| Formula | Symmetry | Case | Method | Remark | Result | experiment |
|---|---|---|---|---|---|---|
| SnOHCl | Pmm2 | - | BLYP | - | calculated electronic band gap 1.6 eV | - |
| TaMoS2Se2 | P3m1 | - | PBE+D3(BJ) | - | unit cell dimension a 3.290 Å; unit-cell edge length c 12.35 Å; volumetric mass density 7.157 g/cm3; mean nearest-neighbour distance 2.476 Å; shortest Se–X distance (X in the first shell) 2.539 Å; distance from Se to its farthest first-shell neighbor 2.583 Å | - |
| InGaScAlO6 | Cm | (001) in-plane biaxial strain of -1.5% | PBE | - | calculated minimum direct band gap 2.950 eV | - |
| CdSnO2 | P4mm | - | PET-OMat-S (machine-learned potential) | - | mean atomic volume 18 Å3/atom | - |
| ordered MoSe1.5Te0.5 | P3m1 | P3m1 configuration, 6% heteroatomic pairs | HSE06@PBE | - | calculated electronic band gap 1.0 eV | MoSe1.5Te0.5 (alloy, P63/mmc): optical gap = 1.42 eV (1 layer, photoluminescence peak) |
| HCdOCl | P6_3mc | uniaxially strained by +1.2% along [11-20] | PBE | - | strain energy per atom 0.368 meV atom⁻¹; uniaxial stress (tension positive) 0.673 GPa | - |
| sodium oxide NaO | Immm | (010) in-plane biaxial strain of -1.2% | PBE | without LO-TO splitting | ω_max(Γ) 828 cm^-1 | unstrained NaO (P-62m): highest zone-centre phonon = 794 cm⁻¹ (powder, Raman) |
| MoSTe | R3m | -1.2% biaxial strain in the (0001) plane | vdW-DF-cx | - | frequency of the lowest Γ-point optical mode (negative values denote imaginary frequencies) 160.7 cm^-1 | - |
| barium nickel bismuth oxide BaNi2Bi2O | P4/mmm | - | PBE | doubtful | DOS within ~0.2 eV of EF 0.675 states/eV per atom | - |
| cobalt chloride CoCl2 | - | 2D form | PBE | without LO-TO splitting | ω_max(Γ) 243 cm^-1 | - |
| Zn3CdSn2O8 | Pm | - | PBEsol | - | hole eff. mass (directional harmonic avg.) 1.287 m_e | - |
| Fe-Co-Pd compound Fe2CoPd | P4/mmm | - | EAM (force field) | - | mean atomic volume 12 Å3/atom | - |